formula  symmetry  system  experimental value  functional  remark  result
monoclinic La₂Ni₃Ga₂  P2₁/m  Al_Ga defect, on 1 of 8 sublattice sites  -  r²SCAN  -  a-axis lattice constant 4.101 angstrom; b-axis length 7.055 angstrom; length of lattice vector c 9.217 angstrom; average nearest-neighbor distance at the 5-coordinate dopant site 2.567 angstrom; ΔV/V (per-atom volumes) 0.053 %
cubic MnCoPtZn  F-43m  Ni_Co defect, on 1 of 8 sublattice sites  -  r²SCAN  -  a-axis lattice constant 5.967 angstrom; average nearest-neighbor distance at the 8-coordinate dopant site 2.591 angstrom; ΔV/V (per-atom volumes) -0.074 %
bcc elemental iron  -  Ta_Fe defect, on 1 of 32 sublattice sites  -  r²SCAN  -  a-axis lattice constant 2.872 angstrom; average nearest-neighbor distance at the 8-coordinate dopant site 2.549 angstrom; ΔV/V (per-atom volumes) 0.947 %
Ta7NbN8  C2  P substituting for N (site 4 of 4), 1 in 24  -  r²SCAN  -  a-axis lattice constant 6.514 angstrom; b-axis length 5.120 angstrom; length of lattice vector c 10.61 angstrom; average nearest-neighbor distance at the 6-coordinate dopant site 2.344 angstrom; ΔV/V (per-atom volumes) 2.014 %
L12 VRh₃  -  -  a = 3.795 Å (diffraction)  r²SCAN  -  a-axis lattice constant 3.774 angstrom
rhombohedral KCd₄As₃  R-3m  -  a = 4.471, c = 35.91 Å (200 K, diffraction)  r²SCAN  -  a-axis lattice constant 4.500 angstrom; length of lattice vector c 36.17 angstrom
cubic MgLa₂Al  Fm-3m  -  -  r²SCAN  -  a-axis lattice constant 7.764 angstrom; crystal density 4.670 g/cc; ⟨dNN⟩ 3.362 angstrom; shortest interatomic distance d_min 3.362 angstrom
tetragonal YSc₂In₃N₆  P4/mmm  -  -  r²SCAN  -  a-axis lattice constant 3.303 angstrom; length of lattice vector c 13.86 angstrom
ZrTi4Pt3Si8  Pm  -  -  r²SCAN  -  a-axis lattice constant 7.189 angstrom; b-axis length 3.657 angstrom; length of lattice vector c 9.439 angstrom
monoclinic Cd₄Hg₂Se₅Te  Cm  -  -  r²SCAN  -  a-axis lattice constant 16.25 angstrom; b-axis length 4.403 angstrom; length of lattice vector c 10.46 angstrom
trigonal Nb₂C (niobium hemicarbide)  P-3m1  Ag_Nb defect, on 1 of 18 sublattice sites  -  r²SCAN  -  a-axis lattice constant 3.135 angstrom; length of lattice vector c 4.974 angstrom; average nearest-neighbor distance at the 3-coordinate dopant site 2.415 angstrom; ΔV/V (per-atom volumes) 0.026 %
Sn2GeSi2  P1  -  -  r²SCAN  -  a-axis lattice constant 4.197 angstrom; b-axis length 5.951 angstrom; length of lattice vector c 11.02 angstrom
SrCa3Zn2  P4mm  Au substituting for Zn (next to 4 Ca and 4 Sr), 1 in 8  -  r²SCAN  -  a-axis lattice constant 3.752 angstrom; length of lattice vector c 13.51 angstrom; average nearest-neighbor distance at the 8-coordinate dopant site 3.191 angstrom; ΔV/V (per-atom volumes) -0.422 %
tetragonal Rb₂MnCl₄ (dirubidium manganese tetrachloride)  I4/mmm  O_Cl defect (next to 1 Mn), on 1 of 16 sublattice sites  -  HSE06  -  a-axis lattice constant 5.067 angstrom; length of lattice vector c 16.10 angstrom; mean shortest interatomic distance from the doping site 1.678 angstrom; ΔV/V (per-atom volumes) -1.735 %
MgLa2Pt3Sn4  P-4m2  -  -  r²SCAN  -  a-axis lattice constant 4.511 angstrom; length of lattice vector c 11.42 angstrom
monoclinic Ge₅S₂SeTe₂  Cm  P_S defect (site 1 of 2), doped with 25% phosphorus  -  PBEsol  doubtful: the k-mesh, or the interpolation on it, may be too coarse  a-axis lattice constant 28.56 angstrom; b-axis length 3.924 angstrom; length of lattice vector c 4.122 angstrom; average nearest-neighbor distance at the 3-coordinate dopant site 2.483 angstrom; ΔV/V (per-atom volumes) -1.966 %
hexagonal Mn₆Ga₅  P6₃/mmc  -  -  PBEsol  -  a-axis lattice constant 8.067 angstrom; length of lattice vector c 4.982 angstrom
trigonal Sc₂C (discandium carbide)  P-3m1  W_Sc defect, on 1 of 18 sublattice sites  -  r²SCAN  -  a-axis lattice constant 3.302 angstrom; length of lattice vector c 5.573 angstrom; average nearest-neighbor distance at the 3-coordinate dopant site 2.030 angstrom; ΔV/V (per-atom volumes) -2.821 %
tetragonal Ag₂ZnCl₄  I-4  -  -  r²SCAN  -  a-axis lattice constant 5.711 angstrom; length of lattice vector c 10.98 angstrom
cubic Nb₆PtAl  Pm-3  Sn_Al defect, on 1 of 4 sublattice sites  -  r²SCAN  -  a-axis lattice constant 5.191 angstrom; average nearest-neighbor distance at the 12-coordinate dopant site 2.983 angstrom; ΔV/V (per-atom volumes) 0.889 %
trigonal CdHg₂ZnS₄  P3m1  -  -  r²SCAN  -  a-axis lattice constant 4.071 angstrom; length of lattice vector c 13.48 angstrom
tetragonal Sr₂Pt₄AlGe₃  P-4m2  Si_Ge defect (4-fold site), on 1 of 12 sublattice sites  -  r²SCAN  -  a-axis lattice constant 4.350 angstrom; length of lattice vector c 10.32 angstrom; average nearest-neighbor distance at the 4-coordinate dopant site 2.473 angstrom; ΔV/V (per-atom volumes) -0.389 %
rhombohedral perovskite lanthanum gallium oxide  -  Ba_La defect, on 1 of 8 sublattice sites  -  r²SCAN  -  a-axis lattice constant 5.550 angstrom; length of lattice vector c 13.37 angstrom; average nearest-neighbor distance at the 3-coordinate dopant site 2.610 angstrom; ΔV/V (per-atom volumes) 0.842 %
tetragonal V₂Te  P4/nmm  Br_Te defect, on 1 of 8 sublattice sites  -  r2SCAN+D3(BJ)  -  a-axis lattice constant 3.207 angstrom; length of lattice vector c 10.35 angstrom; average nearest-neighbor distance at the 9-coordinate dopant site 2.884 angstrom; ΔV/V (per-atom volumes) -0.547 %
monoclinic CoNi₂Al₄  C2/m  -  -  r²SCAN  -  a-axis lattice constant 8.794 angstrom; b-axis length 3.118 angstrom; length of lattice vector c 6.232 angstrom; crystal density 5.547 g/cc; ⟨dNN⟩ 2.424 angstrom; angle β between the conventional lattice vectors a and c 95.14 degrees
hexagonal Ti₄GaC₂As  P-6m2  Ta_Ti defect (site 2 of 2), on 1 of 16 sublattice sites  -  r²SCAN  -  a-axis lattice constant 3.138 angstrom; length of lattice vector c 12.66 angstrom; average nearest-neighbor distance at the 3-coordinate dopant site 2.147 angstrom; ΔV/V (per-atom volumes) 0.265 %
Ni5CuGe2  Pbam  Si substituting for Ge, 1 in 8  -  r²SCAN  -  a-axis lattice constant 4.990 angstrom; b-axis length 9.967 angstrom; length of lattice vector c 3.577 angstrom; average nearest-neighbor distance at the 12-coordinate dopant site 2.479 angstrom; ΔV/V (per-atom volumes) -0.702 %
Fe3Ir  R-3m  Co substituting for Ir, 1 in 8  -  PBEsol  -  a-axis lattice constant 8.127 angstrom; length of lattice vector c 2.543 angstrom; average nearest-neighbor distance at the 8-coordinate dopant site 2.455 angstrom; ΔV/V (per-atom volumes) -1.450 %
tetragonal WPt₈  I4/mmm  -  -  r²SCAN  -  a-axis lattice constant 8.385 angstrom; length of lattice vector c 3.909 angstrom
hexagonal Sc₁₀Ga₃Sb₃  P-62m  -  -  r²SCAN  -  a-axis lattice constant 8.205 angstrom; length of lattice vector c 6.009 angstrom
Ir2Ga9  Pc  Zn substituting for Ga (site 4 of 9), 1 in 36  -  r²SCAN  -  a-axis lattice constant 6.438 angstrom; b-axis length 6.397 angstrom; length of lattice vector c 8.777 angstrom; average nearest-neighbor distance at the 12-coordinate dopant site 2.837 angstrom; ΔV/V (per-atom volumes) 0.091 %
La2RuNi3Si4  P-4m2  Pd substituting for Ru, 1 in 4  -  r²SCAN  -  a-axis lattice constant 4.080 angstrom; length of lattice vector c 9.874 angstrom; average nearest-neighbor distance at the 4-coordinate dopant site 2.454 angstrom; ΔV/V (per-atom volumes) 0.351 %